{"compound": "tetragonal Zn₃LaCa₂", "space_group": "P4/mmm", "system": "(110) surface plane, t_film = 10.2 Å", "method": "PBEsol", "density of states within about 0.2 eV of the Fermi level [states/eV per atom]": 0.947}
{"compound": "monoclinic AlAuS₂", "space_group": "P2/c", "system": "(010) surface plane, t_film = 14.1 Å", "method": "r2SCAN+rVV10", "calculated band gap [eV]": 1.60}
{"compound": "AlYMg", "system": "(10-10)-oriented slab, approx. thickness 9 Å, La instead of the outermost Y", "method": "HSE06", "remark": "doubtful", "density of states within about 0.2 eV of the Fermi level [states/eV per atom]": 0.611}
{"compound": "trigonal Ni₅MgTe₆", "space_group": "P-31m", "method": "r2SCAN", "remark": "doubtful: the cell and its end members may not have kept one structure", "energy of mixing from MgTe and NiTe in the P63/mmc structure [meV/atom]": 110.8}
{"compound": "tetragonal Rb₂AsOF₅", "space_group": "I4mm", "method": "PBEsol", "elastic constant C44 [GPa]": 8.18, "Poisson's ratio (Hill average)": 0.315, "longitudinal speed of sound in a polycrystal [km/s]": 2.789, "transverse speed of sound in a polycrystal [km/s]": 1.450, "elastic Debye temperature [K]": 186.3}
{"compound": "4H-SnS₂", "method": "DD-r2SCANH", "calculated widest gap near the Fermi level [eV]": 2.443, "calculated gap between filled and empty levels [eV]": 2.443, "experiment": "band gap = 2.22 eV (4-layer polytype, optical absorption)"}
{"compound": "Mg3Y3IrZn2", "space_group": "P-62m", "system": "(10-10) surface, 6.2 Å film", "method": "PBEsol", "work function [eV]": 3.08}
{"compound": "LaAu2GaSi", "space_group": "P4/nmm", "system": "(100) surface, 6.5 Å film", "method": "r2SCAN+D3(BJ)", "surface energy [J/m²]": 1.45}
{"compound": "cubic MnK₄Cl₆", "space_group": "Im-3m", "system": "S(Cl), 1 out of 18", "method": "r2SCAN", "substitution energy [eV]": 2.51}
{"compound": "rhombohedral MgK₂C₂O₆", "space_group": "R-3m", "system": "Al(C), 1 out of 8", "method": "r2SCAN", "lattice constant a [Å]": 5.247, "lattice constant c [Å]": 17.17, "mean distance from the doped site to its 3 nearest neighbours [Å]": 1.668, "change in volume per atom [%]": 3.591}
{"compound": "tetragonal Al₃Co₂Ti", "space_group": "P4/mmm", "system": "(110) surface plane, t_film = 7.9 Å", "method": "HSE06", "density of states within about 0.2 eV of the Fermi level [states/eV per atom]": 0.356, "spin polarisation near the Fermi level [%]": 29.82, "largest spin moment on one atom [μB]": 1.527}
{"compound": "rock-salt InSe", "space_group": "Fm-3m", "method": "r2SCAN", "volume [Å³ per atom]": 25.1}
{"compound": "monoclinic ThNa₂K₂O₄", "space_group": "C2/m", "system": "Ba(K), 1 out of 6", "method": "PBEsol", "calculated widest gap near the Fermi level [eV]": 1.637, "calculated gap between filled and empty levels [eV]": 0.000}
{"compound": "Ta2NbWS8", "space_group": "P-6m2", "method": "r2SCAN+D3(BJ)", "lattice constant a [Å]": 3.285, "lattice constant c [Å]": 24.54}
{"compound": "Cu₂CeLiP₂", "system": "(11-20)-oriented slab, approx. thickness 8 Å, La instead of the outermost Ce", "method": "PBEsol", "mean distance to the nearest neighbour [Å]": 2.423, "height between the outermost atoms [Å]": 6.076, "distance from a replaced site to the nearest atom of the rest of the film [Å]": 2.870}
{"compound": "orthorhombic MoYN₃", "space_group": "Ama2", "system": "V(Mo) (q = 0), periodic cell with 30 atoms", "method": "PBEsol", "net spin moment of the cell [μB]": 2, "largest spin moment on one atom [μB]": 0.364}
{"compound": "orthorhombic Zn₂SnMgO₄", "space_group": "Pmm2", "system": "V(Sn) (q = 0), periodic cell with 32 atoms", "method": "r2SCAN+D3(BJ)", "calculated widest gap near the Fermi level [eV]": 1.209, "calculated gap between filled and empty levels [eV]": 0.000}
{"compound": "monoclinic Ti₂La₂O₇", "space_group": "C2/m", "system": "(110) surface plane, t_film = 17.3 Å", "method": "r2SCAN", "mean distance to the nearest neighbour [Å]": 1.915, "distance between the film's outermost nuclei [Å]": 16.32, "shortest distance between two atoms [Å]": 1.787}
{"compound": "Sc3NiGa3Ge2", "space_group": "P-62m", "system": "(10-10) surface, 5.7 Å film", "method": "LDA", "remark": "doubtful: it includes the strain energy of another functional's geometry", "surface energy [J/m²]": 1.36}
{"compound": "hexagonal Rh₃Ta", "space_group": "P6₃/mmc", "system": "(10-10) surface plane, t_film = 9.5 Å", "method": "TM", "remark": "doubtful", "density of states within about 0.2 eV of the Fermi level [states/eV per atom]": 0.800}
{"compound": "Sc2In3N5", "space_group": "R3m", "system": "(11-20) surface, 5.2 Å film", "method": "PBEsol", "electron affinity [eV]": 3.78}
{"compound": "Ti5MnRh4", "space_group": "P4/mmm", "system": "(101) surface, 11.6 Å film", "method": "PBEsol", "mean distance to the nearest neighbour [Å]": 2.528, "distance between the film's outermost nuclei [Å]": 11.04, "shortest distance between two atoms [Å]": 2.297}
{"compound": "Ag2Zn5Al", "space_group": "I4/mmm", "system": "Li substituting for Zn (next to 4 Ag, 2 Al and 6 Zn), 1 in 20", "method": "r2SCAN+SOC", "remark": "doubtful: it includes the strain energy of another functional's geometry", "substitution energy [eV]": -0.79}
{"compound": "rhombohedral TiTa₃Mg₄N₈", "space_group": "R-3m", "system": "V(N) (q = 0) (next to 3 Mg, 2 Ta and 1 Ti), 32-atom simulation cell, with respect to the elemental phases", "method": "r2SCAN", "formation energy [eV]": 3.62}
{"compound": "Zr2Cu2Zn", "space_group": "P4/mbm", "system": "neutral Zr vacancy, 30-atom cell", "method": "PBEsol", "density of states within about 0.4 eV of the Fermi level [states/eV per atom]": 0.929}
{"compound": "V4Ni2P3", "space_group": "Amm2", "system": "(010) surface, 10.5 Å film", "method": "r2SCAN", "surface energy [J/m²]": 2.19}
{"compound": "rhombohedral AuCaBa₂", "space_group": "R3m", "system": "Rb(Ba) (12-fold site), Rb doping level: 7.14%", "method": "r2SCAN+SOC", "density of states within about 0.4 eV of the Fermi level [states/eV per atom]": 1.028}
{"compound": "BaMnP2Se8", "space_group": "P-3", "method": "PBEsol", "lowest optical phonon at the zone centre (negative if imaginary) [cm⁻¹]": 41.93}
{"compound": "FeIr3AgRh11", "space_group": "P4/mmm", "method": "r2SCAN", "lattice constant a [Å]": 3.826, "lattice constant c [Å]": 15.25}
{"compound": "rhombohedral ZnSe", "space_group": "R3m", "method": "HSE06", "volume [Å³ per atom]": 23.2, "experiment": "ZnSe (F-43m): volume = 22.76 Å³/atom (diffraction)"}
{"compound": "La2AgSi", "space_group": "P21/m", "method": "PBEsol", "density of states within about 0.4 eV of the Fermi level [states/eV per atom]": 0.994}
{"compound": "MgCN2", "system": "(11-20) film, about 8 Å thick, with Zn for the outermost Mg", "method": "LDA", "electron affinity [eV]": 3.07}